Computed values

Within r2SCAN+D3(BJ), hexagonal PbCaO₂ in P-6m2, No. 187 is found to have a computed electronic band gap of 1.78 eV. Within PBEsol, beta-Ge3N4 in P63/m (+2.25% uniaxial strain along [1-100]) (remark: doubtful) is found to have a hole eff. mass (directional harmonic avg.) of 4.760 m₀. Within MACE-MPA-0 (machine-learned potential), rhombohedral InGaNAs in R3m, No. 160 (remark: without LO-TO splitting) is found to have a highest-frequency Γ mode without LO–TO splitting of 448 cm⁻¹. Within PET-OMAD-S (machine-learned potential), In2GaP3 in Imm2 (+0.8% uniaxial strain along [010]) (remark: without LO-TO splitting) is found to have a highest-frequency Γ mode without LO–TO splitting of 352 cm⁻¹. Within r2SCAN, hexagonal BaAu₅ in P6/mmm, No. 191 (ε_[1-100] = +3%, uniaxial) is found to have a volume of 22.4 Å^3/atom. In the lab, unstrained BaAu5 (P6/mmm) shows a volume of 21.23 Å³/atom (diffraction). Within PET-MAD-S 1.6 (machine-learned potential), WV3C4 in P-3m1 (remark: without LO-TO splitting) is found to have a highest-frequency Γ mode without LO–TO splitting of 710 cm⁻¹. Within RPBE, trigonal TaNbC in P3m1, No. 156 (+1.5% (10-10) biaxial strain) is found to have a volume of 14.5 Å^3/atom. orthorhombic Ge₄SSe₃ in Pmmm, No. 47 was studied in r2SCAN, where its lattice parameter along the a axis equals 3.934 Å, its lattice constant b equals 5.571 Å, its lattice parameter c equals 7.871 Å, its ρ equals 5.386 g/cm³ and its average nearest-neighbour interatomic distance equals 2.764 Å. rhombohedral Zr₃Mo₃Bi₂ in R32, No. 155 was studied in PET-MAD-S 1.6 (machine-learned potential), where its enthalpy of formation equals -0.01 eV atom⁻¹. Within GLLB-SC, monoclinic GeSi₃ in P2/m, No. 10 (ε_[100] = -1%, uniaxial) is found to have an electron effective mass of 0.27 m₀. cubic PbCaZrHfO₆ in F-43m, No. 216 was studied in PBE0@PBE, where its computed smallest direct gap equals 5.261 eV. tetragonal AuInSn₂ in P4mm, No. 99 was studied in PBEsol, where its wavenumber of the lowest-lying optical phonon at the Brillouin zone centre (negative if imaginary) equals 33.67 cm⁻¹. Within PBEsol, orthorhombic BaSrSnTiO₆ in Pmmm, No. 47 (ε_[001] = +1.5%, uniaxial) (remark: doubtful) is found to have a hole eff. mass (directional harmonic avg.) of 1.074 m₀. Within PET-OMat-S+D3(BJ) (machine-learned potential), Ga2AlP3 in I-4m2 is found to have a volume of 20.2 Å^3/atom. cubic GeTe was studied in rev-vdW-DF2, where its computed smallest direct gap equals 0.352 eV. orthorhombic Ti₂CdPb in Pmmm, No. 47 (+0.75% (001) biaxial strain) was studied in WC, where its computed electronic band gap equals 0.00 eV.